Simulation summary

With r2SCAN+rVV10, we obtain for InSb2Se4Cl (space group C2/m, monoclinic) a bulk elastic modulus of 30 GPa. With r2SCAN+rVV10, we obtain for MgSb2 (space group P21/c, monoclinic) a density of 4.18 g/cm³, a formation energy ΔEcp relative to the most competing phases of 124 meV atom⁻¹ and a cohesion energy of 2.62 eV/atom. With HSE06 hybrid DFT, we obtain for Hg3Be4Te7 (space group C2) (carriers: both) a hole Fermi surface complexity factor (HSE06) of 1.0, an assured hole Fermi surface complexity factor (HSE06) of 1.0 and a smallest HSE06 direct gap between the top two valence bands near the band edge of 0.05 eV. With r2SCAN+U, we obtain for zirconium titanate (ZrTiO4) (space group I41/amd, tetragonal) an ω_max(Γ) without LO-TO splitting of 911 1/cm, a strength of the most intense infrared absorption line normalised to the summed strength of all lines of 46 %, an integrated molar absorption coefficient of the strongest IR line of 3935 km/mol per formula unit, a volume-normalised total infrared band strength of 114.55 km/mol per Å³ and a ν (strongest IR line) of 674 1/cm. When ZrTiO4 (alloy, Pbcn) is measured, the highest zone-centre phonon is 799 cm⁻¹ (Raman spectroscopy). With r2SCAN meta-GGA, we obtain for the (111) surface of Tl8Al6Si6O24ClF (space group P23) a surface energy γ of 0.99 J/m2. Calculations on Fe15V4Ti4Si9 (space group R3m, rhombohedral) with r2SCAN meta-GGA yield a theoretical minimum direct band gap of 0.14 eV. Calculations on GaHf2CN5 (space group P-6m2, hexagonal) with r2SCAN, averaged at 300 K, over all directions yield an average effective mass of holes of 1.51 m₀. Calculations on Sc3O4 (space group Fd-3m, cubic) with r2SCAN meta-GGA yield a lowest plasma energy ħω_p over all polarisations of 2.84 eV, a ratio of the two largest principal plasma energies (smaller/larger) of 1, a solar absorptance of a flat surface of 62 %, a visible light transmittance of a film 10 nm thick of 96 %, a quasi-static Q_LSPR (−ε1/ε2) at 633 nm of 0.03 and a reflectivity R(λ = 633 nm) of 19 %. Calculations on Fe2YLuLi2H12 (space group P3m1, trigonal) with r2SCAN meta-GGA yield a volume of 8.0 Å3/atom. With r2SCAN+U, we obtain for Mo3V2O14 (space group Pna21, orthorhombic) a net magnetic moment μ of 0.00 μB per atom. Calculations on Sn2CuRh2Zr2Li (space group R3m, rhombohedral) with HSE06 hybrid DFT yield a theoretical band gap Eg of 0.69 eV. With Boltzmann equation in PET-MAD, on a structure that the potential relaxed and DFT didn't, we obtain for AlGePN4 (space group P21/m) (temperature: 300) a coherence (tunnelling) conductivity normalised to total κL at 300 K (BTE, MLIP force constants) of 0.43 %, a 4-phonon scattering normalised by total scattering for heat-transporting modes at 300 K (phonon Boltzmann equation, MLFF) of 3.7 %, a Λ50 at 300 K (phonon BTE, MLIP) of 118.2 nm, a MLIP lattice thermal conductivity in the a direction at 300 K from the phonon BTE of 41.31 W/(m K), a phononic thermal conductivity κph parallel to the crystallographic b axis at 300 K from the BTE with a machine learning potential (MLP) of 81.87 W/(m K) and a c-axis phonon thermal conductivity κph at T = 300 K (Boltzmann transport equation, MLFF) of 28.15 W/(m K). Calculations on ThPd6O8 (space group Fm-3m, cubic) with SCAN yield a formation energy from the elements of -1.31 eV/atom. Calculations on the (0001) surface of Cd2MgAs2 (space group P-3m1, trigonal) with r2SCAN+rVV10 yield a surface energy γ of 0.73 J/m2. Calculations on SrB2C8 (space group Ima2, orthorhombic) with HSE06 hybrid DFT yield a volume of 12.8 Å3/atom. With r2SCAN+rVV10, we obtain for VAgP2Se6 (space group P1, triclinic) a volume of 23.5 Å3/atom. In experiments on VAgP2Se6 (C2), the volume is 23.35 Å³/atom (diffraction). With GGA-PBEsol, we obtain for Cu4KTe2S (space group P4/mmm, tetragonal) a rigidity modulus of 15 GPa and a Young modulus of 41 GPa. With r2SCAN meta-GGA, we obtain for NaHf2BO2 (space group P-3m1) a net magnetic moment μ of 0.00 μB per atom. With r2SCAN meta-GGA, we obtain for FeB2 (space group Pmmn) a r2SCAN electron-phonon resistivity at 300 K in the lowest-resistivity direction of 29.42 μΩ cm, a resistivity ratio of the least conductive to the most conductive direction at the r2SCAN level of 2.57, a phonon-limited resistivity at 77 K from the Ziman formula (r2SCAN) of 3.18 μΩ cm, a temperature coefficient of the phonon-limited resistivity at 300 K in r2SCAN of 0.440 % per K, an electron transport lifetime τtr at 300 K (Drude model, r2SCAN) of 19.9 fs and an unscreened plasma frequency ωp from the r²SCAN functional of 2.45 eV. Calculations on CuGe2O5 (space group Pnma, orthorhombic) with HSE06 hybrid DFT yield a theoretical band gap Eg of 4.35 eV. With HSE06 hybrid DFT, we obtain for AlRu2P (space group P21, monoclinic) (temperature: 300) a BTE-calculated κ_latt in the direction of easiest heat flow at 300 K (DFT-HSE06) of 16.12 W/(m K), a mean phonon thermal conductivity κph at 300 K for isotopically pure material (Boltzmann transport, HSE06) of 15.68 W/(m K), a relative contribution of four-phonon processes to the scattering of heat-carrying modes at 300 K, from the Boltzmann transport equation with HSE06 of 2.3 %, a phonon MFP at 50% of cumulative κL at 300 K from the HSE06 Boltzmann transport equation of 80.0 nm, a lattice thermal conductivity κa at 300 K (Boltzmann transport, HSE06 hybrid functional) of 15.62 W/(m K) and a lattice thermal conductivity κb at 300 K from HSE06 BTE calculations of 16.12 W/(m K). Calculations on Al4LaSb5 (space group P3m1, trigonal) with Meep, on r2SCAN with the gap of HSE06 yield a wire-grid extinction ratio (ER) at λ = 365 nm of 39.4 dB and a transmittance of the wire-grid polariser at a wavelength of 365 nm of 61 %. Calculations on NiLi2Si2 (space group I41/amd, tetragonal) with a learned potential, on a structure that the potential relaxed and DFT didn't yield a mean atomic volume of the structure optimised with a machine-learned potential and not with DFT of 13.03 Å3/atom, a MLFF formation energy E_form of the MLFF-optimised structure without DFT re-optimisation of -0.267 eV/atom and a ΔE_MLIP vs. competing phases (MLIP-relaxed, not DFT-relaxed) of 90 meV atom⁻¹. Calculations on OsV3N (space group Pm-3m, cubic) with r2SCAN meta-GGA yield a chroma C* of 3, a L* of 79, a CIELAB a* of 0.00, a CIE 1976 colour parameter b* of -3, a lowest plasma energy ħω_p over all polarisations of 3.77 eV and a ratio of the two largest principal plasma energies (smaller/larger) of 1. Calculations on α-copper(II) iodate with r2SCAN+U yield a bulk elastic modulus of 37 GPa. Calculations on ThBiLa3O4Te (space group P4mm, tetragonal) (temperature: 300, mass of: O, mass: 13.0) with Boltzmann equation in r2SCAN, with O's mass set to 13 yield an average lattice thermal conductivity at 300 K (BTE, r2SCAN) with the atomic mass of one element changed of 6.21 W/(m K), a maximum directional κL at 300 K from the r2SCAN phonon Boltzmann transport equation with one element's mass modified of 8.09 W/(m K), a lattice thermal conductivity along the least conductive direction at 300 K (BTE, r2SCAN, one element's atomic mass modified) of 2.45 W/(m K), a r2SCAN-BTE phonon thermal conductivity anisotropy factor (highest/lowest direction) at 300 K after changing the atomic mass of one element of 3.30, a mean phonon thermal conductivity of the isotopically pure crystal at 300 K from the Boltzmann transport equation in r2SCAN, with the mass of one element altered of 6.27 W/(m K) and a mean relative phonon linewidth at 300 K (BTE, r2SCAN, one element's mass changed) of 1.45 %. Calculations on the (01-12) surface of rhombohedral FeF3 (space group R-3c) with r2SCAN+U (remark: may be polar) yield a surface energy γ of 1.34 J/m2. With r2SCAN+rVV10, we obtain for the (100) surface of bismuth selenide (Bi2Se3) (space group Fddd, orthorhombic) a surface energy γ of 0.33 J/m2. Calculations on Mo3Al4Mn2BeMgO16 (space group P3m1, trigonal) (temperature: 300, mass of: Al, mass: 69.7) with Boltzmann equation in r2SCAN, with Al's mass set to 69.7 (remark: without scattering by spins) yield a κL along b at 300 K (r2SCAN, phonon BTE, modified mass for one element) of 14.37 W/(m K) and a lattice thermal conductivity along the c axis at 300 K (BTE, r2SCAN, one element's mass modified) of 10.33 W/(m K). With GGA-PBEsol, we obtain for NbSr2O4 (space group I4/mmm, tetragonal) a formation energy from the elements of -2.87 eV/atom. With AMSET without the carriers' screening of phonons (r2SCAN's bands fitted to HSE06's, with spin-orbit coupling), we obtain for AgCu2TaTe4 (space group P-42m) (temperature: 600, bands: hse06, carriers: electrons, doping: 19) an AMSET thermopower at n = 10¹⁹ cm⁻³ and T = 600 K of -478 μV K⁻¹, an n-type PF_max at 600 K calculated with AMSET of 23.9 μW/(cm K²), a maximum n-type power factor along the best axis at 600 K (AMSET) of 27.8 μW/(cm K²), a ratio of the maximum n-type power factor along the best axis to the worst-axis power factor at the same carrier concentration (AMSET, 600 K) of 1.7 and a ZT at optimal n-type doping (T = 600 K, assumed κL) of 0.91. With BSE on r2SCAN, we obtain for K4O2Cl2 (space group I4/mmm, tetragonal) an O K-edge linear dichroism of 16.16 Mb and an energy of the first O K-edge peak below the conduction band minimum (BSE) of 3.3 eV.